Crystal	Space group	Case	Method	Remark	Result	experiment
orthorhombic HMnOI	#26	-2% biaxial strain in the (010) plane	HSE	-	maximum local spin moment 4.575 μB	-
U2PN2	I4/mmm	-	LDA	doubtful: differences from other cells or methods may come from unequal k-meshes, smearings or other settings	maximum local spin moment 0.181 μB	U2PN2 (P-3m1): ordered moment 1.7 μB (for U, 4.2 K)
rhombohedral Ba3NiO4	#167	-0.5% biaxial strain in the (0001) plane	HSE	-	maximum local spin moment 1.474 μB	-
trigonal RbNaIrF6	#149	-	HISS	-	maximum local spin moment 0.659 μB	-
α-Sr2VO4	-	+1.5% biaxial strain in the (001) plane	HSE	-	maximum local spin moment 1.027 μB	-
monoclinic C4H12Br4CuN2	#15	at 9 GPa	r2SCAN+SOC	-	maximum local spin moment 0.457 μB; largest magnitude of the atomic orbital moment μ_L 0.007 μB	-
tetragonal Cs2KCrBrCl5	#107	-	BLYP	-	maximum local spin moment 2.858 μB	-
monoclinic Li2CrBr4	#12	+1.6% biaxial strain in the (010) plane	Hartree-Fock	-	maximum local spin moment 3.811 μB	-
CsCrTe2	R3m	+1% biaxial strain in the (0001) plane, other dimensions held	HSE	-	maximum local spin moment 3.379 μB	-
tetragonal CsRb2RhO4	#119	-	r²SCAN	-	maximum local spin moment 0.932 μB	-
PuCl3	P63/m	-	SCAN+rVV10	-	maximum local spin moment 5.041 μB	-
rhombohedral FeCuSb2O6	#146	-	r²SCAN	-	maximum local spin moment 4.008 μB; median photon energy of the optical transitions 2.188 eV	-
monoclinic FeS2I	#12	-	HSE	-	maximum local spin moment 1.153 μB	-
tetragonal Mg4VO5	#87	spins up-up-down	PBE0-1/3	-	maximum local spin moment 2.643 μB; energy with respect to the calculation started from parallel spins -24.18 meV per V atom	-
hexagonal manganese monoselenide	#194	spins up-down-up-down	HISS	-	maximum local spin moment 4.345 μB	-
trigonal K2PuCl6	#164	-	PBEsol+SOC	-	maximum local spin moment 3.828 μB; largest magnitude of the atomic orbital moment μ_L 3.122 μB	-
rhombohedral caesium hexafluoroosmate(V)	#166	+1% uniaxial strain along [1-100], other dimensions held	DD-RSH-CAM	-	maximum local spin moment 2.560 μB	-
KAgRuCl6	P312	-	r²SCAN	doubtful: the cells may be in different spin or electronic states, so their differences needn't come from the stated change	maximum local spin moment 1.351 μB	-
Na2MnTeO6	R3	spins ferromagnetic	M08-HX	-	maximum local spin moment 3.002 μB	-
trigonal Rb2LiCrI6	#164	-0.75% biaxial strain in the (0001) plane	AM05	-	maximum local spin moment 2.990 μB	-
NiSeO3	Pnma	-	GGA-PBEsol	not the ground state	maximum local spin moment 1.580 μB	ordered moment 2.11 μB (for Ni, 2.3 K, neutron powder diffraction)
orthorhombic Ba4TiRuO8	#65	-1.5% uniaxial strain along [010]	HSE	-	maximum local spin moment 1.474 μB	-
GdAlH6	R-3m	on the lattice of PrAlH6	PBEsol+SOC	-	maximum local spin moment 6.724 μB; largest magnitude of the atomic orbital moment μ_L 0.031 μB	-
monoclinic Cu2Nb2O7	#12	-	GGA-PBEsol	-	maximum local spin moment 0.610 μB	-